DFT results

When Na2Bi2SO3 in Imm2 is calculated with rev-vdW-DF2, the calculated smallest direct gap is 1.588 eV.
We ran GLLB-SC on ordered AlP0.5Sb0.5 in R3m (-0.5% biaxial strain in the (10-10) plane) and found that its calculated band gap is 1.1 eV.
We ran DFT (PBE) on Au2InSnSb2 in R3m and found that its density of states within about 0.2 eV of the Fermi level is 0.438 states/eV per atom.
We ran PET-OMat-S (machine-learned potential) on Fe2Rh3In in P-3m1 (-1% biaxial strain in the (11-20) plane) and found that its energy relative to the unstrained cell is 2.601 meV/atom and its mean in-plane stress, positive in tension is -2.881 GPa.
We ran DFT-LDA on ordered TiS1.5Se0.5 in P3m1 (remark: doubtful) and found that its density of states within about 0.2 eV of the Fermi level is 0.277 states/eV per atom.
When LaMn4Al8 in I4/mmm (-2.25% biaxial strain in the (001) plane, other dimensions held) is calculated with DFT (PBEsol), the density of states within about 0.4 eV of the Fermi level is 0.735 states/eV per atom, the spin polarisation near the Fermi level is -11.44 %, the largest spin moment on one atom is 1.996 μB, the energy relative to the unstrained cell is 14.90 meV/atom and the mean in-plane stress, positive in tension is -6.970 GPa.
We ran DFT (PBE) on ZrTaGe2 in Pmmm and found that its lowest optical phonon at the zone centre (negative if imaginary) is 19.16 cm⁻¹.
When β-SiBr4 (+1% biaxial strain in the (100) plane) is calculated with r²SCAN+D3(BJ), the mean electron mass is 0.73 electron masses.
When SnSi3O8 in C2 (+3% biaxial strain in the (001) plane, other dimensions held) is calculated with MACE-MPA-0 (machine-learned potential), the mean in-plane stress, positive in tension is 2.928 GPa.
When Pb2HfNbO6 in I4mm (at 5 GPa) is calculated with DFT (PBEsol), the volume is 13 Å³ per atom.
When a 2D sheet of NbS2 (+6% biaxial strain in its plane) is calculated with GFN1-xTB (tight binding), the calculated band gap is 0.0 eV.
We ran AM05 on cubic Mg2Sn and found that its volume is 26 Å³ per atom. As measured, it has a volume of 25.80 Å³/atom (diffraction).
We ran PBE0 on CrSe2 in P63/mmc and found that its calculated smallest direct gap is 1.902 eV. When CrSe2 (1H (trigonal prismatic) monolayer, P63/mmc) is measured, the band gap is 0.75 eV (monolayer, film, nanostructure, scanning tunneling spectroscopy).
We ran DFT (PBEsol) on PbMgSSe in Pmm2 and found that its volume is 30 Å³ per atom.
When LaIn2N3 in P-3m1 is calculated with DFT (PBE), the shear modulus (Hill average) is 56.10 GPa, the Young's modulus (Hill average) is 147.9 GPa, the elastic constant C11 is 226.4 GPa, the elastic constant C12 is 98.39 GPa and the elastic constant C13 is 82.01 GPa.
We ran DFT (PBEsol) on 2H-WSe2 (+4.5% shear strain between [1-100] and [0001]) (remark: doubtful) and found that its mean electron mass is 0.44 electron masses.
When ilmenite LiNbO3 is calculated with HSE06@PBE, the calculated band gap is 5.9 eV. When LiNbO3 (R3c) is measured, the optical gap is 3.8 eV (single crystal, approximate, absorption edge at 330 nm).
We ran PET-OMat-S (machine-learned potential) on α-Ga (at 4 GPa) (remark: without LO-TO splitting) and found that its top optical phonon is 251 cm⁻¹. Measurements on Ga (Cmce) at ambient pressure find a highest zone-centre phonon of 246 cm⁻¹ (Raman scattering).
When Si3C2 in Cm (-0.8% uniaxial strain along [010]) is calculated with DFT (PBE), the lattice constant a is 18.14 Å, the lattice constant b is 2.896 Å, the lattice constant c is 4.697 Å, the density is 3.013 g/cm³, the mean distance to the nearest neighbour is 1.855 Å and the shortest distance from Si to its first shell of neighbours is 1.844 Å.
We ran HSE06 hybrid DFT on PbZrS3 in Pnma (-3.6% biaxial strain in the (010) plane) and found that its calculated smallest direct gap is 2.025 eV.
We ran LAK on Li2PdAl in F-43m (on the lattice of Li2AgAl) and found that its density of states within about 0.2 eV of the Fermi level is 0.382 states/eV per atom and its mean Fermi velocity is 8.590 10⁵ m/s.
We ran DFT (PBE) on Mn2Rh3Ga2As in Pbam and found that its volume is 14 Å³ per atom.
When CsMgBr3 in P63/mmc is calculated with DFT (PBE), the calculated smallest direct gap is 3.797 eV.
When Hf2SiN4 in Cc is calculated with DFT-LDA, the mean electron mass is 1.31 electron masses.